crystal	symmetry	system	method	remark	result	expt.
tetragonal GaIn$_4$Hf$_2$	P4/mbm	-	r2SCAN	-	shear modulus 56 GPa; Young's modulus 138 GPa	-
orthorhombic GaCdAgTe$_3$	C222$_1$	-	G0W0@r2SCAN (with r2SCAN's spin-orbit coupling added)	-	computed least direct gap by G0W0 with spin-orbit coupling 1.06 eV; computed excess of the least direct gap over the band gap by G0W0 with spin-orbit coupling 0.00 eV	-
cubic BaF$_2$	Fm-3m	-	an estimate of Ce³⁺'s light (r2SCAN+U ΔSCF and a learned potential's force constants)	-	estimated Stokes shift of Ce³⁺ 0.15 eV; estimated width of each of Ce³⁺'s two emission bands at 300 K 154 meV	-
Hf4NiGe4	C2/m	(112) surface, no spin	PBEsol	-	work function 4.33 eV	-
wurtzite ZnO	P6$_3$mc	-	DD-r2SCANH with spin-orbit coupling	-	excess of the least direct gap over the band gap by DD-r2SCANH 0.00 eV	-
SrBiO3	P21/c	-	r2SCAN	-	electronic permittivity 6.97; lowest optical vibration at Γ 60 cm⁻¹; highest vibration at Γ, with the longitudinal shift 556 cm⁻¹	-
trigonal Ga$_3$Sr$_3$SbSi$_2$O$_{14}$	P321	Cl$_{\mathrm{i}}$	the study of a defect (r2SCAN, against HSE06's band edges)	-	defect's formation energy in mid-gap, under the growth that favours it 3.29 eV; mid-gap cost of interstitial Cl from its element 2.09 eV	-
Mg4TeSe3	R3m	-	HSE06	-	computed band gap 2.43 eV	-
trigonal Ni$_2$PbF$_9$	P321	face: (0 0 1)	a learned potential, on slabs that it relaxed and DFT didn't	-	mean surface energy of the equilibrium shape, from slabs that a learned potential relaxed and DFT didn't 0.61 J/m²; share of the equilibrium shape on its main form of face, from slabs that a learned potential relaxed and DFT didn't 52 %; flatness of the equilibrium shape, from slabs that a learned potential relaxed and DFT didn't 1; elongation of the equilibrium shape, from slabs that a learned potential relaxed and DFT didn't 1.13; sphericity of the equilibrium shape, from slabs that a learned potential relaxed and DFT didn't 0.93; share of the equilibrium shape on {001}, from slabs that a learned potential relaxed and DFT didn't 0.00 %	-
tetragonal SnGa$_2$MgAs$_4$	I-42m	-	HSE06	-	computed least direct gap 1.17 eV; computed band gap with spin-orbit coupling 1.05 eV	-
rhombohedral Cu$_4$SrAs$_2$	R-3m	-	r2SCAN	−1.04 eV and −0.84 eV on other faces	adsorption energy of H2O by r2SCAN -0.79 eV	-
rhombohedral Ta$_{11}$CaN$_{12}$	R32	(10-10) surface plane	r2SCAN	-	surface energy 2.54 J/m²	-
orthorhombic ordered Mg$_{0.5}$Cd$_{0.5}$Se	Pmn2$_1$	-	HSE06	-	computed least direct gap 2.40 eV; computed band gap with spin-orbit coupling 2.31 eV	-
Mg2Si	Fm-3m	-	the study of doping limits (r2SCAN, against HSE06's band edges)	-	n-type doping limit below the conduction-band bottom -0.67 eV; p-type doping limit above the valence-band top -0.31 eV; lower doping limit -0.67 eV	-
monoclinic NaGe$_3$SbTe$_5$	Cm	(201) surface plane	r2SCAN+rVV10	-	surface energy 0.36 J/m²	-
orthorhombic V$_7$In$_{24}$PO$_{56}$	Fmm2	-	HSE06	-	computed band gap with spin-orbit coupling 2.80 eV	-
tetragonal AuY$_5$Te$_4$	I4/m	(110) surface plane	r2SCAN+rVV10	-	work function 3.29 eV	-
monoclinic CrAgP$_2$Se$_6$	C2/c	-	r2SCAN+rVV10	-	density 4.96 g/cm³; energy above competing phases -42 meV/atom; cohesive energy 3.38 eV/atom	-
NiAs-type NbS	P6$_3$/mmc	-	r2SCAN	-	volume 15.6 Å³ per atom	volume = 15.42 Å³/atom (diffraction)
Zn2InSbO6	R3	-	HSE06	-	computed least direct gap 3.15 eV	-
orthorhombic KP$_3$O$_8$	Pnma	-	r2SCAN	-	volume 15.4 Å³ per atom	-
trigonal Ti$_4$Sc$_2$O$_9$	P-3c1	(11-23) surface plane	r2SCAN	-	work function 2.89 eV	-
M′-TaSmO$_4$	-	(010) surface plane	the study of adsorption in HSE06 (starting from r2SCAN's structures)	-	adsorption energy of OH by HSE06 2.05 eV	-
La6Fe9Al5	I4/mcm	(001) surface	r2SCAN	on (001), with the saddle 2.53 eV below the gas	barrier to splitting gaseous N2 in r2SCAN 0.00 eV	-